First-principles data

compound	symmetry	system	method	volume [Å³ per atom]	measured
C5H6N2O5	P-1	at 4 GPa	HSE06+D3	7.7	C5H6N2O5 (P-1) at ambient pressure: volume 9.51 Å³/atom (298 K, diffraction)